Calculated properties

We ran HSE06+D3(BJ) on alpha-N (Pa-3) (remark: doubtful) and found that its hole conductivity effective mass (directional harmonic mean) is 8.545 mₑ.
When tetragonal Pd2La3O7 (I4/mmm) is calculated with PBEsol, the density of states N(E) averaged over approximately EF ± 0.4 eV is 0.184 states/eV per atom.
Experimentally, unstrained Ta2SrK2O7 (I4/mmm) has a band gap of 3.8 eV (powder, diffuse reflectance). When Ruddlesden–Popper Ta2SrK2O7 (-3% uniaxial strain along [110]) is calculated with HSE06, the calculated Eg is 3.61 eV.
We ran PET-OMAD-S (machine-learned potential) on monoclinic Bi4In2Ba3 (C2/m) and found that its K0 is 24 GPa.
When rhombohedral HgPdF6 (R-3) is calculated with r2SCAN, the me* is 2.73 mₑ.
We ran PBEsol on Ba2ZnP2 (Cmc21) and found that its V/N is 28.6 Å³ per atom.
We ran HSE06 on tetragonal SnGeSi4N8 (I-4) and found that its calculated minimum vertical band gap is 4.465 eV, its VRH shear modulus G is 125.2 GPa, its VRH Young's modulus is 320.0 GPa, its single-crystal elastic constant C11 is 360.8 GPa, its single-crystal elastic constant C12 is 186.5 GPa and its single-crystal elastic constant C13 is 191.9 GPa.
We ran optB88-vdW on monoclinic CaSe2 (C2/c) and found that its elastic-constant Debye temperature TD is 247.9 K.
When tetragonal PdTa (P4/nmm) is calculated with r2SCAN+SOC, the density of states N(E) averaged over approximately EF ± 0.2 eV is 0.540 states/eV per atom.
When trigonal V2SnHf2Te10 (P-3m1) is calculated with HSEsol, the calculated Eg is 0.00 eV.
When triclinic C31H27NO (P1) (+1.2% biaxial strain in the (100) plane) is calculated with r2SCAN+D3(BJ), the calculated Eg is 2.11 eV.
When orthorhombic NiCu (Pmma) is calculated with r2SCAN+SOC, the density of states N(E) averaged over approximately EF ± 0.2 eV is 1.077 states/eV per atom.
We ran r2SCAN on WPO4F (C2/c) (+2% biaxial strain in the (001) plane) (remark: doubtful) and found that its distance from tungsten to the furthest atom in its first coordination sphere is 2.002 Å.
When triclinic CsGeS3 (P-1) is calculated with r2SCAN (remark: doubtful), the hole conductivity effective mass (directional harmonic mean) is 2.250 mₑ.
When monoclinic AuBr3 (P21/c) is calculated with LDA (remark: doubtful), the hole conductivity effective mass (directional harmonic mean) is 2.563 mₑ.
We ran r2SCAN on ScPtAu2 (P4/mmm) and found that its density of states N(E) averaged over approximately EF ± 0.2 eV is 0.737 states/eV per atom and its average band velocity magnitude at EF is 3.634 10⁵ m/s.
When trigonal Zn2CdCaO4 (P3m1) is calculated with r2SCAN+rVV10 (remark: doubtful: it includes the strain energy of another functional's geometry), the formation energy is -1.84 eV per atom.
When CH3Cl (Cmc21) is calculated with rVV10, the formation energy is -0.34 eV per atom.
When monoclinic GaAl2In3N5As (Cm) (-1.5% uniaxial strain along [010]) is calculated with r2SCAN, the V/N is 14.6 Å³ per atom.
When orthorhombic PtRu7 (Fmm2) (-1% uniaxial strain along [010]) is calculated with r2SCAN, the distance from ruthenium to the furthest atom in its first coordination sphere is 2.743 Å and the strain averaged over the two transverse directions is 0.242 %.
When monoclinic Pd5Ir3 (C2/c) is calculated with PBEsol, the V/N is 14.4 Å³ per atom.
When tetragonal Hg2SiS4 (I-42m) is calculated with PBEsol, the VRH shear modulus G is 14.83 GPa, the VRH Young's modulus is 39.01 GPa, the single-crystal elastic constant C11 is 46.06 GPa, the single-crystal elastic constant C12 is 24.35 GPa and the single-crystal elastic constant C13 is 32.13 GPa.
We ran r2SCAN on ScSiGeTaO8 (I-4m2) (+2.4% biaxial strain in the (001) plane, other dimensions held) and found that its hole conductivity effective mass (directional harmonic mean) is 2.763 mₑ, its strain energy is 16.36 meV/atom and its average in-plane stress (tensile positive) is 10.05 GPa.
We ran HSE06 on corundum-type Mg4Ta2O9 (P-3c1) (at 3 GPa) and found that its calculated minimum vertical band gap is 5.981 eV.